First-principles data

We ran r2SCAN+rVV10 on Ba2CaWO6 (I4/m) and found that its net magnetic moment μ is 0.0 μB per atom.

When Sc2BiS (R-3m, rhombohedral) is calculated with r2SCAN, the K0 is 80 GPa.

When the (11-1) facet of Hf3ZrO (P-1, triclinic) is calculated with r2SCAN, the work function is 3.4 eV.

We ran a photodiode's simulation (drift-diffusion, with HSE06's gap and AMSET on r2SCAN's bands) on MgCdSn2P4 (I-4, tetragonal) and found that its photodetector bandwidth is 24.69 GHz, its bandwidth-efficiency product is 24.69 GHz, its J_sat is 2955.4 A/cm² and its quantum efficiency η at λ = 213 nm is 100 %.

When Rb2AgVS4 (Fddd, orthorhombic) is calculated with HSE06, the theoretical band gap is 2.4 eV.

We ran r2SCAN+U on RbBaMnO4 (Pnma) and found that its enthalpy of formation is -2.2 eV per atom.

When L21 Cu2MnAl is calculated with r2SCAN, the K0 is 132 GPa. As measured, Cu2MnAl (Fm-3m) has a bulk modulus of 109.9 GPa (300 K, from the elastic constants measured by Michelutti et al.).

We ran PBEsol on ZrMoN (P4/nmm, tetragonal) and found that its G is 145 GPa and its E-modulus is 368 GPa.

When gamma-germanium telluride is calculated with r2SCAN+rVV10, the LTC in the direction of easiest heat flow at 300 K from the phonon Boltzmann equation at the r2SCAN level is 6.18 W/m·K.

When LiCd2InTe4 (I-42m, tetragonal) is calculated with an optimally tuned hybrid with spin-orbit coupling, the theoretical band gap is 2.1 eV.

We ran anisotropic Eliashberg theory in r2SCAN on Y2Pt3Ge5 (Cmc2_1, orthorhombic) and found that its superconducting transition temperature from anisotropic Eliashberg theory with the r2SCAN functional is 0.6 K.

When HfGeSe (P4/nmm, tetragonal) is calculated with r2SCAN, the V/N is 19 A^3/atom. As measured, it has a volume of 18.61 Å³/atom (diffraction).

We ran HSE06 on PtGeS (Pca2_1, orthorhombic) and found that its theoretical direct gap Eg^dir is 1.96 eV and its theoretical Eg (with SOC) is 1.40 eV.

We ran a fit to the RPA's screening (on r2SCAN's bands) on KNaLaTaO5 (P4/nmm, tetragonal) and found that its screening parameter is 1.37 Å⁻¹.

When Sr2CuN2 (I4/mmm, tetragonal) is calculated with r2SCAN (remark: the magnetic order is undecided), the largest atom-resolved magnetic moment is 0.28 μB, the μ_0M_s is 0.13 T, the abs((N_↑ − N_↓)/(N_↑ + N_↓)) at EF is 99 % and the energy change from FM to the most stable non-FM ordering is 4 meV per magnetic atom.

We ran Boltzmann transport with scattering in proportion to the density of states (r2SCAN's bands fitted to HSE06's, with spin-orbit coupling) on Zn4Se3S (P-43m, cubic) (temperature: 600, bands: hse06, doping: 19) and found that its thermoelectric power for 10¹⁹ electrons/cm³ at 600 K in the DOS scattering model is -117 uV/K and its thermopower at 600 K for 10¹⁹ cm⁻³ hole doping with a scattering rate proportional to the density of states is 340 uV/K.

We ran r2SCAN on the (100) facet of Nd4SbTe3 (I4/mmm, tetragonal) and found that its surface energy per unit area is 0.5 J m⁻².

When orthorhombic zinc monoarsenide is calculated with r2SCAN, the G is 44 GPa and the E-modulus is 111 GPa.

We ran r2SCAN+rVV10 on SbPS4 (antimony thiophosphate) (P-1, triclinic) and found that its net magnetic moment μ is 0.0 μB per atom.

When Li2Pd3Au7 (Fmmm, orthorhombic) is calculated with anisotropic Eliashberg theory in r2SCAN, the superconducting transition temperature from anisotropic Eliashberg theory with the r2SCAN functional is 0.0 K.

When Be4Te3Se (I-42m, tetragonal) (temperature: 900, bands: hse06, carriers: electrons, doping: 19) is calculated with strained cells' stresses (r2SCAN+rVV10), the P-wave modulus (AMSET input) is 126 GPa.

When the (110) facet of Ag2Au3Zn3 (P4mm, tetragonal) is calculated with r2SCAN, the work function is 4.6 eV.

When VSiO3 (C2/c, monoclinic) is calculated with r2SCAN, the K0 is 151 GPa.

When LuGaO3 (P6_3cm, hexagonal) is calculated with G0W0 with spin-orbit coupling, the theoretical band gap is 5.0 eV.

We ran HSEsol on Mg2Cd2TeS3 (C2, monoclinic) and found that its theoretical direct gap Eg^dir is 2.61 eV, its theoretical Eg (with SOC) is 2.49 eV, its ρ_calc is 4.03 g/cc and its energy relative to competing phases is 99 meV atom⁻¹.

We ran r2SCAN+U on SrFe(PO4)F2 (P2_1/c, monoclinic) and found that its ρ_calc is 4.19 g/cc and its energy relative to competing phases is -15 meV atom⁻¹.

We ran r2SCAN on CCTO (calcium copper titanate) and found that its G is 123 GPa and its E-modulus is 312 GPa. Experimentally, it has a Young's modulus of 256 GPa (powder, instrumented indentation).

We ran phonons alone in r2SCAN, at 300 K on Ca2As (R-3m) (spin-orbit: if heavy) and found that its r2SCAN electron-phonon resistivity at 300 K, SOC-corrected where applicable is 132.50 uOhm cm and its r2SCAN electron mean free path at 300 K, including any spin-orbit correction is 3.0 nm.

When AlB2-type zirconium diboride (P6/mmm, hexagonal) is calculated with r2SCAN, the net magnetic moment μ is 0.0 μB per atom.

We ran r2SCAN, from the Fermi surface on Hf2InN (P6_3/mmc, hexagonal) and found that its ⟨ωp⟩ is 4.06 eV.

When MnTeO3 (Pnma) is calculated with Boltzmann equation in r2SCAN+U (remark: without scattering by spins), the ratio of maximum to minimum directional lattice thermal conductivity at 300 K from the Boltzmann transport equation with r2SCAN+U is 1.36, the lattice thermal conductivity along the least conductive direction at 300 K (BTE, r2SCAN+U) is 2.04 W/m·K, the r2SCAN+U BTE lattice thermal conductivity κ_lat at 300 K, averaged over x, y and z is 2.36 W/m·K and the κl,avg at T = 300 K and grain size d = 20 nm from r²SCAN+U is 1.57 W/m·K.

We ran r2SCAN on Be2InSbN4 (Pmn2_1, orthorhombic) and found that its G is 94 GPa and its E-modulus is 237 GPa.